First-principles data

Experiment gives CoTe2 (P-3m1) a = 3.78, c = 5.4 Å (CdI2 type (C6)).
Q: What does RPBE give for cobalt ditelluride (P-3m1) (remark: without dispersion, so weakly bound layers or chains may lie too far apart)?
A: The unit cell dimension a is 3.812 Å and the c is 5.849 Å.

Task: estimate the PBEsol result for MgAg2In (Fm-3m) (remark: the lattice has imaginary phonons at 295 K in one or more functionals).
Answer: unit cell dimension a 6.6411 Å

Q: What does r²SCAN+rVV10 give for TiO2 (anatase) ((112) film coherently strained by -2% in plane, C2/c, crystal frame of undistorted anatase with a ≤ b) (remark: not checked against measurements)?
A: The unit-cell dimension a is 3.764 Å, the unit-cell edge length b is 3.764 Å, the c is 9.431 Å, the volume per formula unit is 33.36 Å3 and the largest deviation of α, β or γ from 90° is 1.9 deg.

Task: estimate the PBEsol result for wurtzite-type ZnO with beryllium substituted on 33.3% of the cation sites (σ = 0, single SQS configuration, Zn32Be16O48) (remark: not checked against measurements).
Answer: a-axis length 3.052 Å and lattice parameter c 4.921 Å

Q: What does r2SCAN give for Li2IrIn (F-43m)?
A: The unit cell dimension a is 6.2637 Å.

Measurements on Ni2Al3 (P-3m1) find a = 4.036, c = 4.896 Å.
Task: estimate the PBEsol result for delta-Ni2Al3.
Answer: unit cell dimension a 4.0016 Å and c 4.862 Å

Q: What does PBEsol give for rutile TiO2 with 2 Al_Ti and 1 V_O per 8-f.u. cell (lowest-energy arrangement considered, +2% biaxial epitaxial strain, (001) film, space group Cm, No. 8, ideal rutile axes ordered a ≤ b) (remark: not checked against measurements)?
A: The unit-cell dimension a is 4.640 Å, the unit-cell edge length b is 4.640 Å, the c is 2.913 Å, the volume per formula unit is 31.33 Å3 and the largest deviation of α, β or γ from 90° is 1.9 deg.

Task: estimate the LDA result for GaN, layered hexagonal, buckling suppressed by constraint, Gd dopant on 8.33% of cation sites (in-plane lattice fixed to that of wurtzite (0001) at +2% biaxial strain, one Ga44Gd4N48 special quasirandom structure) (remark: not checked against measurements).
Answer: a-axis length 3.273 Å and lattice parameter c 4.854 Å

Experimentally, Al3Ni (Pnma) has a = 6.61 Å (ε, oP16, on the paper's own axes).
Q: What does PBEsol give for Al3Ni (Pnma)?
A: The unit cell dimension a is 6.5696 Å, the cell parameter along the b axis is 7.3145 Å and the c is 4.7794 Å.

Task: estimate the r²SCAN+rVV10 result for Hf0.5Zr0.5O2:(Y,W) in the polar Pca2₁ phase, on 12.5% and 6.25% of cation sites respectively (σ = 0, single SQS configuration, Hf13Zr13Y4W2O64) (remark: not checked against measurements).
Answer: a-axis length 5.284 Å, cell parameter b 5.071 Å and lattice parameter c 5.093 Å

Q: What does LDA give for anatase-phase TiO2 in which 1 Ga and 1 Sb replace Ti atoms in a cell of 8 formula units (lowest-energy configuration found, relaxed to zero stress, space group P-42m, parent anatase axes with a ≤ b) (remark: not checked against measurements)?
A: The unit-cell dimension a is 3.744 Å, the unit-cell edge length b is 3.744 Å, the c is 9.687 Å and the volume per formula unit is 33.95 Å3.

Task: estimate the r²SCAN+rVV10 result for halite-type GaN with ytterbium replacing 8.33% of the host cations (σ = 0, single SQS configuration, Ga44Yb4N48) (remark: not checked against measurements).
Answer: a-axis length 4.269 Å

Task: estimate the LDA result for CaTiO3 in its perovskite form ((110) film clamped to the lattice of SrRuO3, space group Pna21, pseudocubic axes a ≤ b) (remark: not checked against measurements).
Answer: unit-cell dimension a 3.769 Å, unit-cell edge length b 3.769 Å, c 3.864 Å, volume per formula unit 54.83 Å3, average M–X–M angle between connected octahedra 153.0 deg and largest deviation of α, β or γ from 90° 2.9 deg

Q: What does r2SCAN give for Ce-doped polar orthorhombic ZrO2 (Pca2₁) with Ce on 6.25% of cation sites ((001) growth plane, +1% biaxial strain, disorder represented by a single quasi-random Zr30Ce2O64 supercell) (remark: not checked against measurements)?
A: The a-axis length is 5.358 Å, the cell parameter b is 5.149 Å and the lattice parameter c is 5.095 Å.

Q: What does r²SCAN+rVV10 give for wurtzite Al0.75Sc0.25N with B on 2.08% of the cation sites (stress-free, one quasi-random Al35Sc12BN48 cell) (remark: not checked against measurements)?
A: The a-axis length is 3.212 Å and the lattice parameter c is 4.973 Å.

Q: What does r²SCAN+rVV10 give for erbium-doped HfO2 in the polar Pca2_1 phase, Er on 6.25% of cation sites with compensating V_O on 1.56% of O sites (σ = 0, single SQS configuration, Hf30Er2O63) (remark: not checked against measurements)?
A: The a-axis length is 5.244 Å, the cell parameter b is 5.032 Å and the lattice parameter c is 5.071 Å.